* monoclinic ordered Mg0.5Hg0.5MnS0.5Te1.5 (No. 6): PET-OMat-S (machine-learned potential) (remark: not the ground state) shear modulus (VRH average) 12.23 GPa, Young's modulus E in the Hill approximation 33.02 GPa, Poisson's ratio from the Hill-averaged bulk and shear moduli 0.350, aggregate compressional wave velocity VP 3.252 km s⁻¹, aggregate shear-wave velocity VS 1.562 km s⁻¹, Debye temperature from elastic constants 166.4 K
* tetragonal SnFe5 (No. 123): LDA (VWN) density of states N(E) averaged over approximately EF ± 0.2 eV 0.839 states/eV per atom, DOS spin polarization near EF -28.94 %, maximum local spin moment 2.578 μB
* monoclinic Pd3PtFe4 (No. 12): WC (remark: doubtful: it includes the strain energy of another functional's geometry) ΔEf -0.11 eV/atom
* orthorhombic Au3Ba2Ge (No. 44): DFT (PBEsol) ΔEf -0.66 eV/atom
* monoclinic ordered Hf0.5Zr0.5Mo2O8 (No. 5), -0.5% biaxial strain in the (001) plane: DFT (PBEsol) mean atomic volume 12.7 A^3/atom
* trigonal ordered Si0.5Sn0.5 (No. 164), +1% uniaxial strain along [11-20]: GFN1-xTB (tight binding) strain-induced change in total energy 0.465 meV/atom, longitudinal stress in uniaxial tension (+) or compression (−) 0.602 GPa
* tetragonal ordered Fe2NiAl0.5Ga0.5 (No. 115): r2SCAN meta-GGA mean atomic volume 11.7 A^3/atom
* triclinic C5H6N2O4 (No. 2), at 1.5 GPa: r²SCAN+D3(BJ)-ATM mean atomic volume 8.6 A^3/atom [experiment: C5H6N2O4 (P-1) at ambient pressure: volume 9.88 Å³/atom (293 K, diffraction)]